DFT results

1. Hg1 O1 Rb2 in #8: r²SCAN+rVV10 electron effective mass along a 0.46 m_e, electron effective mass along the b axis 1.3 m_e, effective electron mass along c* 16 m_e
2. F6 Rb1 Sr1 Ti1 in #74: r²SCAN+U average electron effective mass 12.00 m_e
3. Ac2 C1 Fe2 Ge2 in #12: r²SCAN magnitude of m_s(Fe) with SOC 2.14 Bohr magnetons
4. C1 F1 Sc3 Se1 in #11: r²SCAN average imaginary part of the interband relative permittivity (800–2500 nm) 8.0
5. elpasolite Cs₂LiUCl₆: r²SCAN+U average electron effective mass 2.90 m_e
6. Cu1 Zn13 in #12: r²SCAN V_zz(Cu) -0.75 ×10²¹ V/m², (V_xx − V_yy)/V_zz at the Cu site 0.24, magnitude of the Cu quadrupole coupling constant 3.99 MHz, highest nuclear quadrupole resonance frequency of copper 2.01 MHz
7. B6 Ce5 Mn2 in #166: r²SCAN ρ × λ (worst axis) 55.7 ×10⁻¹⁶ Ω m²
8. As2 Ba1 Ca1 Pd2 in #164: r²SCAN imaginary part of the interband dielectric function at 0.5 eV 5.7, imaginary part of the interband dielectric function at 0.75 eV 12, imaginary part of the interband dielectric function at 1 eV 20, imaginary part of the interband dielectric function at 1.25 eV 5.0, imaginary part of the interband dielectric function at 1.5 eV 5.2, imaginary part of the interband dielectric function at 2 eV 6.9
9. Mo1 Ru5 Si4 in #123: r²SCAN stiffness matrix element C11 544 GPa, stiffness matrix element C12 143 GPa, stiffness matrix element C13 176 GPa, stiffness matrix element C33 497 GPa, stiffness matrix element C44 90.7 GPa, stiffness matrix element C66 105 GPa
10. C₇H₆N₂O₈ in #5: r²SCAN+rVV10 B/G 2.52, longitudinal elastic wave velocity (v_l) 3.95 km/s, v_t 2.01 km/s, mean sound speed 2.25 km/s, Debye temperature (Θ_D) 318 K, κ_min 0.99 W m-1 K-1
11. Sc4Ru2CuSn in R-3m: r²SCAN dip position in the reflection spectrum 420 nm, reflectivity at the dip wavelength 42 %
12. N6 Na3 Pa1 Pu2 in #12: r²SCAN d_NN(Pu–N) 2.25 Å, d_NN(Pa–N) 2.27 Å, d_NN(Na–N) 2.65 Å
13. Br2 Na5 S4 Ta1 in #38: r²SCAN+rVV10 V_zz(Ta) -8.45 ×10²¹ V/m², (V_xx − V_yy)/V_zz at the Ta site 0.09, magnitude of the Ta quadrupole coupling constant 647 MHz, highest nuclear quadrupole resonance frequency of tantalum 139 MHz, V_zz(Br) 5.30 ×10²¹ V/m², (V_xx − V_yy)/V_zz at the Br site 0.35
14. Ag1 Au1 Ga1 Mg2 in #11: r²SCAN average QTAIM charge of Mg 1.57 e, average QTAIM charge of Ag -1.10 e, average QTAIM charge of Au -2.03 e, average QTAIM charge of Ga 0.00 e
15. Ce2 In8 Rh1 in #123: r²SCAN mean atomic volume 24.5 A^3/atom; vs experiment: volume 24.25 Å³/atom (298 K, diffraction)
16. Al1 Cu1 Mg30 O32 in #123: r²SCAN ⟨V_Bader⟩(Cu) 10.5 Å3, ⟨V_Bader⟩(Mg) 4.5 Å3, ⟨V_Bader⟩(Al) 3.3 Å3, ⟨V_Bader⟩(O) 14.0 Å3
17. Co1 Ge1 Mn1 in #189: r²SCAN imaginary part of the interband dielectric function at 0.5 eV 24, imaginary part of the interband dielectric function at 0.75 eV 22, imaginary part of the interband dielectric function at 1 eV 23, imaginary part of the interband dielectric function at 1.25 eV 19, imaginary part of the interband dielectric function at 1.5 eV 26, imaginary part of the interband dielectric function at 2 eV 28
18. CaLa3Al8 in P3m1: r²SCAN intensity reflection coefficient at 450 nm 64 %, intensity reflection coefficient at 550 nm 63 %, intensity reflection coefficient at 633 nm 62 %, intensity reflection coefficient at 650 nm 62 %
19. Br2 Cu1 O2 Sr2 in #139: r²SCAN mean Cu spin moment together with the spin it induces in its surroundings 0.63 Bohr magnetons
20. C₁₆H₁₉FO in #4: r²SCAN+rVV10 energy above the hull (EAH) 132 meV per atom, atomization energy per atom 4.83 eV per atom, density 1.35 g/cm^3
21. Zr4GaC3 in P63/mmc: r²SCAN compression modulus 168 GPa
22. Bi2 Pt1 Ru1 Zr2 in #122: HSE theoretical E_g (direct) 1.18 eV, theoretical fundamental gap including spin–orbit effects 1.09 eV, theoretical direct band gap with SOC 1.09 eV
23. Al1 Ga1 Ni14 in #123: r²SCAN μ_0M 0.56 T, spin polarization of the density of states at the Fermi level -71 %
24. Au1 In4 Ni1 in #123: r²SCAN V_zz(In) -5.52 ×10²¹ V/m², (V_xx − V_yy)/V_zz at the In site 0.74, magnitude of the In quadrupole coupling constant 103 MHz, highest nuclear quadrupole resonance frequency of indium 16.4 MHz